GaAlN2 (P3m1); r²SCAN; average volume per atom: 11 A^3/atom
Cs2Mg3SnP4 (Cm); HSE06; average volume per atom: 28 A^3/atom
GdNiSi2 (Cmcm); r²SCAN; average volume per atom: 16 A^3/atom
LaPd2Pt3 (P6/mmm); revTPSS; average volume per atom: 18 A^3/atom
CuAl2S4 (Fd-3m); r²SCAN; average volume per atom: 17 A^3/atom
Ga16Al16BiAs31 (Fmm2); r2SCANh; average volume per atom: 23 A^3/atom
Li2CuP (P6_3/mmc); r2SCAN+rVV10; average volume per atom: 13 A^3/atom; vs measured: volume = 13.67 Å³/atom (150 K, diffraction)
RbK3Li12Si4O16 (I4/m); PBEsol; average volume per atom: 11 A^3/atom
HgGa4Sb4Te (R3m); HSE06+D3; average volume per atom: 29 A^3/atom
HgZn2Te2Se (Cmc2_1); r2SCAN+rVV10; average volume per atom: 28 A^3/atom
BaSrNiWO6 (F-43m); r2SCAN+U+rVV10; average volume per atom: 13 A^3/atom
Ag2TiTeO6 (R3); HSE06; average volume per atom: 13 A^3/atom
wurtzite-stannite Cu2ZnSiSe4; r²SCAN; average volume per atom: 21 A^3/atom
YP5 (P21/m); r²SCAN; average volume per atom: 20 A^3/atom
TmNiGe2 (Cmcm); r²SCAN; average volume per atom: 17 A^3/atom
Pd2Au (I4/mmm); r²SCAN; average volume per atom: 16 A^3/atom
SrZnO2 (Pnma); r2SCAN+rVV10; average volume per atom: 14 A^3/atom; vs measured: volume = 13.90 Å³/atom (diffraction)
Ca3Al2Si2 (Immm); r²SCAN; average volume per atom: 24 A^3/atom; vs measured: volume = 23.85 Å³/atom (diffraction)
Sr3Ga4O9 (R32); r²SCAN; average volume per atom: 12 A^3/atom
TeSe4 (Cc); r2SCAN+rVV10; average volume per atom: 32 A^3/atom
Ba2AgTe4 (P-4m2); r²SCAN; average volume per atom: 35 A^3/atom
L10 NiPt (P4/mmm), nonmagnetic calculation; r²SCAN; average volume per atom: 13 A^3/atom
Ti4N (P2/m); r²SCAN; average volume per atom: 15 A^3/atom
Zr26TiO54 (Fm-3m); r²SCAN; average volume per atom: 11 A^3/atom